| Crystal | Symmetry | Case | Functional | Remark | Result | lab value |
|---|---|---|---|---|---|---|
| chalcopyrite beryllium silicon nitride | - | - | DFT (r2SCAN) | - | shear modulus (Hill average) 187.3 GPa; Young's modulus (Hill average) 444.6 GPa; elastic constant C11 386.5 GPa; elastic constant C12 147.6 GPa; elastic constant C13 159.8 GPa | - |
| BaCa2O3 | Immm, orthorhombic | - | MACE-MPA-0 (machine-learned potential) | - | shear modulus (Hill average) 40.04 GPa; Young's modulus (Hill average) 102.7 GPa; Poisson's ratio (Hill average) 0.282; longitudinal speed of sound in a polycrystal 5.605 km/s; transverse speed of sound in a polycrystal 3.086 km/s; elastic Debye temperature 394.6 K | - |
| Ta2AlSn3 | Fmm2, orthorhombic | - | vdW-DF-cx | - | density of states within about 0.4 eV of the Fermi level 0.532 states/eV per atom | - |
| FeB-type hafnium monosilicide | Pnma, orthorhombic | - | OFR2 | - | density of states within about 0.4 eV of the Fermi level 0.271 states/eV per atom | - |
| Fe2CoGe | P4/mmm, tetragonal | - | DFT (LDA) | - | net magnetic moment 1.31 μB per atom | Fe2CoGe (F-43m): saturation moment per atom 1.35 μB (polycrystal, 5 K, SQUID magnetometry at 5 T) |
| Zr2Sn | I4/mmm, tetragonal | same cell size and shape as Ta2Sn | DFT (LDA) | - | density of states within about 0.2 eV of the Fermi level 0.807 states/eV per atom; mean Fermi velocity 3.519 10⁵ m/s | - |
| InSc | P4/mmm | - | hybrid DFT (HSE06) | - | density of states within about 0.2 eV of the Fermi level 0.545 states/eV per atom | - |
| Ru2Si | P-62m, hexagonal | - | DFT (r2SCAN) | - | volume 13.4 Å³ per atom | - |
| MoIr7 | Fm-3m, cubic | - | DFT (r2SCAN) | - | electron-phonon coupling constant λ 0.387; electrons' mean free path at 300 K 8.446 nm | - |
| HgZnSe2 | Cm, monoclinic | 2 GPa | PET-MAD-S 1.6 (machine-learned potential) | - | volume 25.1 Å³ per atom | - |
| SrMgAu2In2 | P-3m1 | - | DFT-PBEsol | - | volume 23.6 Å³ per atom | - |
| Cu2ZnPbSe4 | I-4, tetragonal | - | DFT (r2SCAN) | without LO-TO splitting | highest zone-center phonon frequency 200 cm⁻¹ | - |
| NbWVO9 | P3m1, trigonal | - | DFT (r2SCAN) | - | net magnetic moment 0.17 μB per atom | - |
| LiCd2GaTe4 | I-42m, tetragonal | 1.5 GPa | DFT-PBEsol | - | static dielectric constant 10.6 | - |
| Li5AgCu4 | Cmmm, orthorhombic | uniaxial [100] strain of -2.25%, laterally clamped | DFT-PBEsol | without LO-TO splitting | highest zone-center phonon frequency 461 cm⁻¹ | - |
| Sc2InAuO6 | P-1, triclinic | - | r2SCAN+D3(BJ) | doubtful: it includes the strain energy of another functional's geometry | formation energy -2.45 eV per atom | - |
| RuPt3 | I4/mmm | - | DFT-PBEsol | - | volume 14.6 Å³ per atom | - |
| BNT | R3, rhombohedral | - | DFT-PBEsol | - | volume 11.6 Å³ per atom | - |
| Ga3AlNAs3 | Pm, monoclinic | biaxially strained by -0.5% in the (001) plane | DFT-PBEsol | - | volume 19.0 Å³ per atom | - |
| AgAcPH | P4/nmm, tetragonal | - | DFT-PBEsol | - | elastic constant C33 69.36 GPa; elastic constant C44 61.71 GPa; Poisson's ratio (Hill average) 0.270; longitudinal speed of sound in a polycrystal 3.985 km/s; transverse speed of sound in a polycrystal 2.236 km/s; elastic Debye temperature 282.2 K | - |
| Sc6Se3TeO2 | C2/m, monoclinic | - | TM | - | density of states within about 0.4 eV of the Fermi level 0.548 states/eV per atom | - |
| ZrMoS2Te2 | P-6m2, hexagonal | - | r2SCAN+rVV10 | - | volume 24.0 Å³ per atom | - |
| In2AlSb3 | P3m1, trigonal | same cell size and shape as In2GaSb3 | SG4 | - | theoretical band gap 0.20 eV | - |
| Ag4Cl3Br | Pm-3m, cubic | - | DFT-PBEsol | - | formation energy -0.41 eV per atom | - |
| CsRbH2I4 | I422 | - | vdW-DF3-opt2 | - | formation energy -1.02 eV per atom | - |
| half-Heusler MgPtSb | F-43m, cubic | - | DFT-PBEsol | - | formation energy -0.71 eV per atom | - |
| dimagnesium tricarbide | C2/m, monoclinic | - | DFT-PBEsol | - | elastic Debye temperature 754.3 K | - |
| wurtzite SiGe | P63mc, hexagonal | shear strain of +3.6% between the [11-20] and [0001] directions | DFT (r2SCAN) | without LO-TO splitting | highest zone-center phonon frequency 413 cm⁻¹ | Si0.5Ge0.5 (diamond-type random alloy, Fd-3m): highest zone-centre phonon 490 cm⁻¹ (film, 300 K, Raman scattering) |
| BaSnS3 | C2/m, monoclinic | - | hybrid DFT (HSE06) | - | theoretical smallest direct gap 1.672 eV | - |
| SrCO3 | R3m | - | SevenNet-0 (machine-learned potential) | without LO-TO splitting | highest zone-center phonon frequency 1379 cm⁻¹ | SrCO3 (Pnma): highest zone-centre phonon 1546 cm⁻¹ (298 K, Raman spectroscopy) |
| Al3B3As4Sb2 | P3m1, trigonal | - | SG4 | - | shear modulus (Hill average) 39.49 GPa; Young's modulus (Hill average) 102.2 GPa; elastic constant C11 131.7 GPa; elastic constant C12 43.47 GPa; elastic constant C13 53.43 GPa; elastic constant C33 195.4 GPa | - |
| thorium nitride fluoride | R-3m, rhombohedral | - | SevenNet-0 (machine-learned potential) | - | volume 15.8 Å³ per atom | - |